DFT results

Formula & Symmetry & Case & Method & Remark & Result & expt. \\
\hline
BaSrZr2O6 & Imm2 & -1% biaxial strain in the (010) plane & SevenNet-l3i5+D3(BJ) (machine-learned potential) & - & volume 14.4 Å3/atom & - \\
In3GaTeSe3 & P3m1 & -2.4% biaxial strain in the (0001) plane & PBE+D3(BJ) & - & a-axis lattice constant 3.932 Å; c 33.93 Å; theoretical density 5.692 g/cm^3; average nearest-neighbor distance ⟨d$_{NN}$⟩ 2.633 Å; minimum distance from Te to its nearest neighbors 2.776 Å; maximum first-shell Te–neighbour separation r$_{max}$ 2.777 Å & - \\
KBr (potassium bromide) & Pm$\bar{3}$m & - & rSCAN & - & volume 31.0 Å3/atom & KBr (Fm-3m): volume 35.94 Å³/atom (diffraction) \\
Sc2InGaO6 & P-3m1 & - & PBE & without LO-TO splitting & maximum zone-center phonon frequency (no LO-TO splitting) 626 cm-1 & - \\